According to PBEsol, Li₄MgGeO₄ [C2/m, #12] (pressurized to 5 GPa) has a calculated lowest direct band-gap energy E_dir of 1.431 eV.
According to PBE, Co₂ZnC [Fm3̄m, #225] has a calculated band-gap energy of 0.00 eV.
According to WC, Ca₄ZnO₅ [I4/mmm, #139] (uniaxially strained by +1.6% along [001]) has a calculated lowest direct band-gap energy E_dir of 2.478 eV.
According to LDA, hexagonal BN (+0.75% equibiaxial strain in (0001)) has a mean atomic volume of 8.9 Å^3/atom. In the lab, unstrained BN (P63/mmc) shows a volume of 9.04 Å³/atom (diffraction).
According to SCAN, ordered Sn₀.₂₅Ge₀.₅Si₀.₂₅O₂ [P2, #3] has an effective mass of electrons of 0.24 m0.
According to PBE, Fe₂Co₂N [P4/mmm, #123] (pressurized to 10 GPa) has an electronic density of states near the Fermi level (within about 0.2 eV) of 0.876 states/eV per atom and a maximum atom-resolved spin moment of 2.123 μ_B.
At the LDA level, monoclinic HfO2 [P21/c] (remark: doubtful: it includes the strain energy of another functional's geometry) shows a heat of formation of -3.89 eV/atom. Experimentally, it has a formation enthalpy of -1145 kJ/mol, or -3.955 eV/atom (298 K, Barin thermochemical tables).
According to PW91, Au [Im3̄m, #229] has a mean atomic volume of 18.1 Å^3/atom. In the lab, Au (Fm-3m) shows a volume of 16.96 Å³/atom (diffraction).
According to r²SCAN, ordered Si₀.₁₂₅Ge₀.₈₇₅ [P4̄3m, #215] ((110) in-plane biaxial strain of +2%, no out-of-plane cell relaxation) has a calculated band-gap energy of 0.16 eV.
At the r²SCAN level, alpha-Zr [P6₃/mmc, #194] shows a mean atomic volume of 23.5 Å^3/atom. As measured, Zr (P63/mmc) has a volume of 23.28 Å³/atom (diffraction).
At the PET-OMAD-S (machine-learned potential) level, InB₂N₃ [Cmc2₁, #36] (+1.5% equibiaxial strain in (100)) (remark: without LO-TO splitting) shows a maximum zone-center phonon frequency (no LO-TO splitting) of 1002 cm⁻¹.
According to PBE, Co₂NiSi₆ [I4/mmm, #139] has a lattice constant a of 3.797 Å, a unit cell dimension c of 16.13 Å, a ρ_calc of 4.926 g/cm3 and a mean nearest-neighbour distance of 2.313 Å.
According to PET-OMat-S (machine-learned potential), MnP-type RhSi has a mean atomic volume of 14.0 Å^3/atom. As measured, RhSi (P21/c) has a volume of 13.04 Å³/atom (diffraction).
At the GLLB-SC level, Li₃PS₄ [I4̄2m, #121] ((110) in-plane biaxial strain of +1.5%, no out-of-plane cell relaxation) (remark: doubtful) shows a hole effective mass (harmonic mean over directions) of 1.740 m0.
According to rSCAN, CdI2-type SnSe₂ (pressurized to 4 GPa) (remark: doubtful: the k-points may have missed a band edge, or a crossing of bands) has a calculated band-gap energy of 0.19 eV. When SnSe2 (P-3m1) at ambient pressure is measured, the band gap is 1.2 eV (300 K, optical absorption).
According to PBE, RhCo [R3̄m, #166] (-3% equibiaxial strain in (0001)) has a (0001) out-of-plane strain of 1.574 %.
According to Stillinger-Weber (force field), ordered HgSe₀.₈Te₀.₂ [I4̄m2, #119] (uniaxially strained by -1% along [001]) (remark: without LO-TO splitting) has a maximum zone-center phonon frequency (no LO-TO splitting) of 214 cm⁻¹.
At the MACE-MPA-0 (machine-learned potential) level, NaLaZr2O6 [P4/mmm] (at 16 GPa) shows a mean atomic volume of 13.2 Å^3/atom.
According to PBEsol, LaYO₃ [P3m1, #156] (uniaxially strained by +0.75% along [0001]) has a strain energy of 0.221 meV per atom and a tension-positive uniaxial stress of 0.812 GPa.
At the SevenNet-l3i5 (machine-learned potential) level, K₂S₂O₄ClF [Pm, #6] shows a mean atomic volume of 21.9 Å^3/atom.
According to PBEsol, ordered In₀.₅Ga₀.₅AlO₃ [R3, #146] (+0.75% equibiaxial strain in (0001)) has a mean atomic volume of 9.9 Å^3/atom.
At the PBE+D3(BJ) level, SrInGe [Pnma, #62] shows a heat of formation of -0.51 eV/atom.
At the mBJ level, W3MoS8 [Pmm2] shows a calculated band-gap energy of 1.02 eV. In experiments on Mo0.25W0.75S2 (alloy, P63/mmc), the band gap is 2.27 eV (1 layer, 300 K, scanning tunnelling spectroscopy).
At the PBE+D3(BJ) level, TiS2 [P63mc] shows a heat of formation of -1.40 eV/atom. Experimentally, TiS2 (P-3m1) has a formation enthalpy of -407 kJ/mol (powder, thermochemical tables of Kubaschewski et al.).
At the PBE level, GeSi₅ [I4̄m2, #119] (-0.75% equibiaxial strain in (001)) (remark: without LO-TO splitting) shows a maximum zone-center phonon frequency (no LO-TO splitting) of 493 cm⁻¹.
According to PBEsol, Ca₄Bi₂O [I4/mmm, #139] (uniaxially strained by +1.5% along [001]) has a lattice constant a of 4.685 Å, a unit cell dimension c of 16.61 Å, a ρ_calc of 5.415 g/cm3, a mean nearest-neighbour distance of 2.709 Å, a minimum first-shell distance around Bi of 3.253 Å and a longest Bi bond length in the first coordination shell of 3.334 Å. Measurements on unstrained Ca4Bi2O (I4/mmm) find a = 4.719 Å.
According to HSE06, YPtBi [F4̄3m, #216] has a calculated band-gap energy of 0.00 eV.
According to PBE, InGa₂PAs₂ [P3m1, #156] has a lattice constant a of 4.107 Å, a unit cell dimension c of 10.12 Å, a ρ_calc of 4.885 g/cm3 and a mean nearest-neighbour distance of 2.496 Å.
According to r²SCAN, Rh5B4 [P63/mmc] (-1.5% uniaxial strain along [11-20]) has a lattice constant a of 3.316 Å, a unit cell dimension c of 20.52 Å, a ρ_calc of 9.566 g/cm3, a mean nearest-neighbour distance of 2.113 Å, a minimum first-shell distance around Rh of 2.060 Å and a longest Rh bond length in the first coordination shell of 2.310 Å. Experimentally, unstrained Rh5B4 (P63/mmc) has a = 3.306, c = 20.394 Å (diffraction). Experimentally, unstrained Rh5B4 (hexagonal, P63/mmc) has a density of 9.6 g/cm³ (theoretical density from lattice).
At the LDA level, BiSbSTe₂ [R3m, #160] (remark: without LO-TO splitting) shows a maximum zone-center phonon frequency (no LO-TO splitting) of 199 cm⁻¹.
At the PBE+D3(BJ) level, ordered W₀.₇₅Mo₀.₂₅Se₂ [Pmm2, #25] (-1.5% equibiaxial strain in (010)) shows a hole effective mass (harmonic mean over directions) of 0.962 m0, a strain energy of 6.950 meV per atom and a ⟨σ∥⟩ (tension positive) of -3.673 GPa.
At the PET-OMAD-S+D3(BJ) (machine-learned potential) level, ordered Al₀.₅Ga₀.₅N [R3̄m, #166] shows an elastic stiffness constant C44 of 136.2 GPa, a Voigt-Reuss-Hill Poisson ratio ν_VRH of 0.240, a speed of sound (longitudinal, polycrystalline) of 9.123 km s⁻¹, a S-wave velocity of the polycrystalline material of 5.337 km s⁻¹ and a Debye temperature derived from elastic moduli of 857.3 K.